Crystal, Space group, Case, experiment, Theory, Remark, Result
tetragonal NaCdPO₄, I-4, (100) plane strained biaxially by +3%, -, DFT (r2SCAN), -, lattice constant c 7.854 Å; density 3.461 g/cm³; mean distance to the nearest neighbour 1.746 Å; shortest distance from Na to its first shell of neighbours 2.307 Å; longest distance from Na to its first shell of neighbours 2.339 Å; strain normal to the (100) plane -3.389 %
hcp Mg, P6₃/mmc, -2.4% uniaxial deformation along [11-20], "unstrained Mg (hcp, P63/mmc): a = 3.209, c = 5.211 Å, density = 1.7 g/cm³ (293 K)", DFT (r2SCAN), -, lattice constant c 5.139 Å; density 1.811 g/cm³; mean distance to the nearest neighbour 3.115 Å; shortest distance from Mg to its first shell of neighbours 3.115 Å; longest distance from Mg to its first shell of neighbours 3.191 Å; mean transverse strain 0.631 %
orthorhombic GeO₂, Ima2, +1% uniaxial deformation along [100], unstrained GeO2 (amorphous): density = 3600 kg/m³, DFT (r2SCAN), -, lattice constant c 5.076 Å; density 3.027 g/cm³; mean transverse strain -0.705 %
NaBi2TaO6, R3, +1.5% biaxial strain in the (10-10) plane, -, DFT (r2SCAN), -, lattice constant c 14.86 Å; density 8.192 g/cm³; mean distance to the nearest neighbour 2.080 Å; shortest distance from O to its first shell of neighbours 1.911 Å; longest distance from O to its first shell of neighbours 2.429 Å; strain normal to the (10-10) plane -1.388 %
rhombohedral CsIF₆, R-3, (10-10) plane strained biaxially by +2%, -, DFT (r2SCAN), -, lattice constant c 8.370 Å; density 3.969 g/cm³; mean distance to the nearest neighbour 2.136 Å; shortest distance from F to its first shell of neighbours 1.998 Å; longest distance from F to its first shell of neighbours 2.000 Å; strain normal to the (10-10) plane -0.709 %
tetragonal BeCdO₂, I-42d, -2% uniaxial deformation along [100], -, DFT (r2SCAN), -, lattice constant c 7.811 Å; density 6.108 g/cm³; mean distance to the nearest neighbour 1.798 Å; shortest distance from Cd to its first shell of neighbours 2.214 Å; longest distance from Cd to its first shell of neighbours 2.224 Å; mean transverse strain 0.929 %
SiBr4, I-42m, -, SiBr4 (phase not stated): density = 3.292 g/cm³ (202 K), HSE06+D3, -, lattice constant c 10.70 Å; density 3.041 g/cm³; mean distance to the nearest neighbour 2.190 Å
BeH2, I-42d, -1.2% uniaxial strain along [100], unstrained BeH2 (amorphous): density = 0.65 g/cm³ (298 K), DFT (r2SCAN), -, lattice constant c 6.065 Å; density 0.765 g/cm³; mean distance to the nearest neighbour 1.425 Å; shortest distance from H to its first shell of neighbours 1.424 Å; longest distance from H to its first shell of neighbours 1.426 Å; mean transverse strain 0.059 %
trigonal AgTlGeF₆, P312, -, -, DFT (r2SCAN), doubtful, lattice constant c 5.357 Å
CrRh4, I4/m, -0.5% uniaxial strain along [100], -, DFT (r2SCAN), -, lattice constant c 3.813 Å; density 11.31 g/cm³; mean distance to the nearest neighbour 2.661 Å; shortest distance from Cr to its first shell of neighbours 2.658 Å; longest distance from Cr to its first shell of neighbours 2.691 Å; mean transverse strain 0.153 %
AlB2-type ZrB₂, P6/mmm, (10-10) plane strained biaxially by +0.5%, "unstrained ZrB2 (AlB2 type, P6/mmm): density = 6.09 g/cm³ (X-ray density); unstrained ZrB2 (AlB2-type hexagonal (C32), P6/mmm): a = 3.167, c = 3.531 Å (ceramic, X-ray diffraction)", DFT (r2SCAN), -, lattice constant c 3.570 Å; density 6.022 g/cm³; mean distance to the nearest neighbour 2.067 Å; shortest distance from Zr to its first shell of neighbours 2.554 Å; longest distance from Zr to its first shell of neighbours 2.559 Å; strain normal to the (10-10) plane -0.143 %
tetragonal AgInTe₂, I-42d, (100) plane strained biaxially by -1.6%, "unstrained AgInTe2 (chalcopyrite, I-42d): a = 6.406, c = 12.56 Å, density = 6.12 g/cm³ (X-ray)", hybrid DFT (HSE06), -, lattice constant c 12.62 Å; density 5.868 g/cm³; mean distance to the nearest neighbour 2.801 Å; shortest distance from In to its first shell of neighbours 2.802 Å; longest distance from In to its first shell of neighbours 2.804 Å; strain normal to the (100) plane 2.062 %
α-Ga₂O₃, R-3c, (10-10) plane strained biaxially by -1.2%, "unstrained Ga2O3 (α (corundum type), R-3c): a = 4.979, c = 13.429 Å (297 K, X-ray diffraction); unstrained Ga2O3 (α, R-3c): density = 6.4 g/cm³", DFT (r2SCAN), -, lattice constant c 13.28 Å; density 6.549 g/cm³; mean distance to the nearest neighbour 1.910 Å; shortest distance from O to its first shell of neighbours 1.906 Å; longest distance from O to its first shell of neighbours 2.085 Å; strain normal to the (10-10) plane 1.003 %
tetragonal Mg₂NbPd₃, P4/mmm, (100) plane strained biaxially by -1%, -, DFT (r2SCAN), -, lattice constant c 10.79 Å; density 8.207 g/cm³; mean distance to the nearest neighbour 2.731 Å; shortest distance from Mg to its first shell of neighbours 2.709 Å; longest distance from Mg to its first shell of neighbours 2.965 Å; strain normal to the (100) plane 0.723 %
rhombohedral AgH₃N₃C₃O₃Cl, R3m, -, -, DFT (r2SCAN), doubtful: two programs disagree under PBEsol, lattice constant c 10.30 Å
scheelite-type HfSiO₄, -, (110) plane strained biaxially by +2.4%, "unstrained HfSiO4 (scheelite type, I41/a): a = 4.719, c = 10.433 Å, density = 7.76 g/cm³", DFT (r2SCAN), -, lattice constant c 10.71 Å; density 7.471 g/cm³; mean distance to the nearest neighbour 1.732 Å; shortest distance from Si to its first shell of neighbours 1.652 Å; longest distance from Si to its first shell of neighbours 1.666 Å; strain normal to the (110) plane -1.557 %
trigonal Ge₃C, P3m1, (10-10) plane strained biaxially by -1.6%, -, DFT (r2SCAN), -, lattice constant c 5.988 Å; density 5.703 g/cm³; mean distance to the nearest neighbour 2.106 Å; shortest distance from Ge to its first shell of neighbours 1.987 Å; longest distance from Ge to its first shell of neighbours 2.406 Å; strain normal to the (10-10) plane 0.997 %
CaMnSi2O6, R-3, -3% uniaxial strain along [11-20], "unstrained CaMnSi2O6 (johannsenite, C2/c): density = 3.6 g/cm³", hybrid DFT (HSE06), -, lattice constant c 16.16 Å; density 3.234 g/cm³; mean distance to the nearest neighbour 1.705 Å; shortest distance from Ca to its first shell of neighbours 2.336 Å; longest distance from Ca to its first shell of neighbours 2.372 Å; mean transverse strain 1.132 %
rhombohedral KNbO3, R3m, +1% biaxial strain in the (11-20) plane, unstrained KNbO3 (Amm2): density = 4.59 g/cm³ (298 K), DFT (r2SCAN), -, lattice constant c 7.055 Å; density 4.531 g/cm³; mean distance to the nearest neighbour 2.061 Å; shortest distance from O to its first shell of neighbours 1.878 Å; longest distance from O to its first shell of neighbours 2.196 Å; strain normal to the (11-20) plane -0.597 %
tetragonal Sc₃S₄, I4/mmm, (100) plane strained biaxially by +0.8%, -, DFT (r2SCAN), -, lattice constant c 10.35 Å; density 3.125 g/cm³; mean distance to the nearest neighbour 2.576 Å; shortest distance from S to its first shell of neighbours 2.565 Å; longest distance from S to its first shell of neighbours 2.613 Å; strain normal to the (100) plane -0.241 %
rhombohedral InTaF₆, R-3m, -, -, DFT (r2SCAN), doubtful: two programs disagree under PBEsol, lattice constant c 7.903 Å; mean distance from the In site to its 12 nearest neighbours 3.067 Å
trigonal K₂ThBr₆, P-31m, +1% uniaxial deformation along [11-20], -, r2SCAN+D3(BJ), -, lattice constant c 6.384 Å; density 3.646 g/cm³; mean distance to the nearest neighbour 2.945 Å; shortest distance from K to its first shell of neighbours 3.269 Å; longest distance from K to its first shell of neighbours 3.281 Å; mean transverse strain -0.305 %
PtAgCu2, P4mm, -, -, DFT (PBEsol), doubtful, lattice constant c 6.946 Å
tetragonal MgZnPb₂As₄, I-4, +2.4% uniaxial deformation along [100], -, DFT (r2SCAN), -, lattice constant c 12.16 Å; density 5.935 g/cm³; mean distance to the nearest neighbour 2.559 Å; shortest distance from Mg to its first shell of neighbours 2.615 Å; longest distance from Mg to its first shell of neighbours 2.617 Å; mean transverse strain -0.849 %